DFT results

Hf₃Te₄ [R3̄m], +1.5% biaxial strain in the (0001) plane by PBE+D3(BJ) → volume 27.5 Å³/atom
Ba2ZrTiO6 [Pmm2] by DFT (PBE) → mean electron effective mass 0.70 m_e
CaCuOS [Cmcm] by AM05 → density of states within about 0.2 eV of the Fermi level 0.598 states/eV per atom
EuCo₂Si₂ [I4/mmm], -3% biaxial strain in the (001) plane by DFT (PBE) → volume 14.9 Å³/atom
cubic perovskite SrCoO3 [Pm-3m], spins ferromagnetic by DFT (PBEsol) → net magnetic moment 0.50 μB/atom; vs expt.: SrCoO3 (cubic perovskite, Pm-3m): saturation moment per atom = 0.5 μB
PbTiO₂S [Amm2] by DFT (PBE) → lattice constant a 4.940 Å, lattice constant b 5.719 Å, lattice constant c 5.790 Å, density 6.480 g/cm³, mean distance to the nearest neighbour 2.131 Å
CrGa4 [C2/m], +1% biaxial strain in the (001) plane by DFT (PBEsol) → net magnetic moment 0.00 μB/atom
CoPd₂Ni [P3m1] by PET-OMat-S (machine-learned potential) → shear modulus (Hill average) 60.08 GPa, Young's modulus (Hill average) 161.6 GPa, elastic constant C11 268.2 GPa, elastic constant C12 139.6 GPa, elastic constant C13 113.9 GPa, elastic constant C33 291.0 GPa
InGaN2 [Pmn21], +1% uniaxial strain along [010] by GFN1-xTB (tight binding) → volume 15.0 Å³/atom
FeNiO2 [Imma] by DFT (PBE) → net magnetic moment 1.50 μB/atom
CoPdNi2 [Pmm2], -2.4% biaxial strain in the (010) plane by DFT (PBEsol) → volume 11.3 Å³/atom
PdAu [R3̄m], +1% biaxial strain in the (0001) plane, other dimensions held by PET-MAD-S 1.6 (machine-learned potential) → energy relative to the unstrained cell 3.010 meV/atom, mean in-plane stress, positive in tension 2.882 GPa
Mn3Fe3Sn2N2 [P-4m2] by DFT (PBEsol) → calculated band gap 0.00 eV
HgSe₂ [Pa3̄] by MACE-MPA-0 (machine-learned potential) → volume 26.9 Å³/atom
In₄AsSb₃ [Cm], at 0.5 GPa by DFT (PBEsol) → calculated band gap 0.00 eV
Ir₂PtPdSi₄ [Pm], +1.6% biaxial strain in the (001) plane by r2SCAN meta-GGA → volume 14.9 Å³/atom
Ta₂Nb₂AsBi₃ [C2], +2% biaxial strain in the (001) plane, other dimensions held by DFT-LDA (remark: doubtful) → energy relative to the unstrained cell 16.55 meV/atom
Sc₂AlN₃ [I4/mmm], +3% uniaxial strain along [110], other dimensions held by r2SCAN0 → calculated band gap 2.43 eV
KCrW2O8 [C2/m] by r2SCAN meta-GGA → largest spin moment on one atom 2.830 μB
Ge₅SiN₈ [F4̄3m], -2% biaxial strain in the (001) plane by HSE06@PBE → calculated smallest direct gap 2.917 eV
zinc-blende GeC [F-43m] by DFT (PBE) → formation energy 0.37 eV/atom
Cd₆Zn₂S₃Se₅ [R3m] by DFT (PBEsol) → lattice constant a 3.841 Å, lattice constant c 76.12 Å, density 6.639 g/cm³, mean distance to the nearest neighbour 2.701 Å
dhcp Al [P63/mmc] by SevenNet-0 (machine-learned potential) → shear modulus (Hill average) 22.65 GPa, Young's modulus (Hill average) 62.03 GPa, elastic constant C11 113.0 GPa, elastic constant C12 64.87 GPa, elastic constant C13 63.62 GPa, elastic constant C33 102.4 GPa; vs expt.: Al (Fm-3m): shear modulus = 26 GPa (bulk), Young's modulus = 69 GPa (wire)
ScInN₂ [C2] by PET-OMAD-S (machine-learned potential) (remark: without LO-TO splitting) → highest zone-center phonon frequency 577 cm-1
cubic rubidium magnesium fluoride by GW (G0W0@PBE) → calculated band gap 11.26 eV
beta-tungsten disilicide, +2.4% biaxial strain in the (0001) plane by DFT (PBE) → lattice constant a 4.726 Å, lattice constant c 6.541 Å, density 9.451 g/cm³, mean distance to the nearest neighbour 2.565 Å, shortest distance from W to its first shell of neighbours 2.579 Å, longest distance from W to its first shell of neighbours 2.756 Å; vs expt.: unstrained WSi2 (CrSi2 type (C40), P6222): density = 10.12 g/cm³ (X-ray density); unstrained WSi2 (CrSi2 type, hexagonal, P6222): a = 4.614, c = 6.414 Å (300 K)
In₅Ga₃N₈ [Cmm2] by DFT (PBEsol) (remark: doubtful: the gap is so narrow that the bands may be inverted) → mean electron effective mass 0.03 m_e
Sn₂SSe, 2D sheet, +3.2% uniaxial strain in its plane, at right angles to a shortest lattice vector by DFT (PBEsol) → electron affinity 3.57 eV
W₃Re [Immm], +3% uniaxial strain along [001] by DFT (PBEsol) → density of states within about 0.2 eV of the Fermi level 0.640 states/eV per atom, mean Fermi velocity 6.125 10⁵ m/s, energy relative to the unstrained cell 17.24 meV/atom, uniaxial stress, positive in tension 11.95 GPa
BaHfAsBi [R3m] by DFT (PBE) → calculated band gap 0.00 eV
1T-hafnium diselenide, +0.8% uniaxial strain along [11-20] by HSE06@PBE → calculated band gap 1.02 eV; vs expt.: unstrained HfSe2 (P-3m1): band gap = 1.1 eV
SrCaZr₂O₆ [Imm2] by DFT (PBEsol) → calculated band gap 3.66 eV